1. BaHf2O6Sr (P4/mmm): GGA-PBE length of lattice vector a 4.166 Å, unit-cell edge length c 8.330 Å, ρ 7.787 g/cm³, average nearest-neighbor distance 2.247 Å, average nearest-neighbor distance around Sr (CN = 12) 2.922 Å
2. GaLi2 (Cmcm), point defect Ge_Ga, 1 out of 12: GGA-PBEsol length of lattice vector a 4.478 Å, unit-cell parameter b 9.491 Å, unit-cell edge length c 4.302 Å, average distance from the impurity site to the 14 nearest atoms 2.872 Å, volume change per atom -0.478 %
3. BaBi2Mg2 (P-3m1), ε_biaxial = +1.5%, strain plane (0001): GGA-PBE length of lattice vector a 4.993 Å, unit-cell edge length c 8.257 Å; vs measured: unstrained BaBi2Mg2 (P-3m1): a = 4.86, c = 8.22 Å (diffraction)
4. ordered W0.5Mo0.5Se2 (P-6m2): PBE+D3(BJ) length of lattice vector a 3.280 Å, unit-cell edge length c 12.76 Å